In5LuRu (space group P4/mmm) was studied in DFT (PBEsol) (remark: without LO-TO splitting), where its highest optical phonon frequency at Γ equals 209 cm^-1.
GaIn4Sb5 (space group Imm2) (under biaxial strain of +2.4% in the (001) plane, other dimensions fixed) was studied in DFT (r2SCAN) (remark: without LO-TO splitting), where its highest optical phonon frequency at Γ equals 188 cm^-1.
AgSScSe (space group R-3m) was studied in DFT (PBEsol) (remark: without LO-TO splitting), where its highest optical phonon frequency at Γ equals 306 cm^-1.
Within DFT (PBEsol), CInSc (space group R-3m) (remark: without LO-TO splitting) is found to have a highest optical phonon frequency at Γ of 527 cm^-1.
Within MACE-MPA-0 (machine-learned potential), AlB2-type chromium diboride (space group P6/mmm) (remark: without LO-TO splitting) is found to have a highest optical phonon frequency at Γ of 917 cm^-1.
Within PET-OMAD-S (machine-learned potential), Ga5PSb4 (space group Cm) (remark: without LO-TO splitting) is found to have a highest optical phonon frequency at Γ of 331 cm^-1.
CoGaHfMg (space group F-43m) was studied in DFT (r2SCAN) (remark: doubtful: a missing or small moment may come from starting with too little spin, or none; without LO-TO splitting), where its highest optical phonon frequency at Γ equals 293 cm^-1.
MgSe2Zn (space group Pmma) was studied in DFT (r2SCAN) (remark: without LO-TO splitting), where its highest optical phonon frequency at Γ equals 320 cm^-1.
Within DFT (PBEsol), BaIn2H2 (space group P-3m1) (remark: without LO-TO splitting) is found to have a highest optical phonon frequency at Γ of 1194 cm^-1.
AuCu2Sn (space group P3m1) was studied in DFT (r2SCAN) (remark: without LO-TO splitting), where its highest optical phonon frequency at Γ equals 216 cm^-1.
Within PET-OMat-S (machine-learned potential), La2PSe (space group P4/mmm) (remark: without LO-TO splitting) is found to have a highest optical phonon frequency at Γ of 212 cm^-1.
Within PET-MAD-S 1.6 (machine-learned potential), Cr3Si-type Mo3Sn (biaxially strained by -0.8% in the (110) plane) (remark: without LO-TO splitting) is found to have a highest optical phonon frequency at Γ of 242 cm^-1.
Cl4K2Te (space group I4/mmm) was studied in SevenNet-l3i5 (machine-learned potential) (remark: without LO-TO splitting), where its highest optical phonon frequency at Γ equals 277 cm^-1.
Within r2SCAN+D3(BJ), rhombohedral diantimony tritelluride (space group R-3m) ([1-100], [11-20] shear strain component = +1.2%) (remark: without LO-TO splitting) is found to have a highest optical phonon frequency at Γ of 174 cm^-1. Experiment gives unstrained Sb2Te3 (rhombohedral layered tetradymite type, R-3m) a highest zone-centre phonon of 165.3 cm⁻¹ (single crystal, 300 K, Raman spectroscopy).
Within PET-OMat-S (machine-learned potential), Fe2NiTa (space group P4/mmm) (P = 2.5 GPa) (remark: without LO-TO splitting) is found to have a highest optical phonon frequency at Γ of 271 cm^-1.
Within DFT (PBEsol), F6NbZn (space group P312) (biaxially strained by +0.8% in the (0001) plane) (remark: without LO-TO splitting) is found to have a highest optical phonon frequency at Γ of 595 cm^-1.
InIrRhTi (space group I-4m2) (biaxially strained by -1% in the (001) plane) was studied in DFT (r2SCAN) (remark: without LO-TO splitting), where its highest optical phonon frequency at Γ equals 250 cm^-1.
Within PET-OMAD-S (machine-learned potential), orthorhombic tungsten monophosphide (under biaxial strain of +4.5% in the (001) plane, other dimensions fixed) (remark: without LO-TO splitting) is found to have a highest optical phonon frequency at Γ of 370 cm^-1.
Within DFT (LDA), Ba2H2S (space group P-3m1) (remark: without LO-TO splitting) is found to have a highest optical phonon frequency at Γ of 765 cm^-1.
Within DFT (PBEsol), LaAg2Al3 (space group P6/mmm) (remark: without LO-TO splitting) is found to have a highest optical phonon frequency at Γ of 382 cm^-1.
Within DFT (PBEsol), strontium monoaluminate (space group P6_322) (keeping the BaAl2O4 lattice) (remark: without LO-TO splitting) is found to have a highest optical phonon frequency at Γ of 954 cm^-1.
Within PET-OMAD-S (machine-learned potential), Al3NiPtRh (space group P4mm) (remark: without LO-TO splitting) is found to have a highest optical phonon frequency at Γ of 351 cm^-1.
Within PET-OMAD-S (machine-learned potential), fluorite-type strontium dibromide (remark: without LO-TO splitting) is found to have a highest optical phonon frequency at Γ of 110 cm^-1.
Within hybrid DFT (HSE06), BaIn3Pt (space group I4mm) (remark: without LO-TO splitting) is found to have a highest optical phonon frequency at Γ of 152 cm^-1.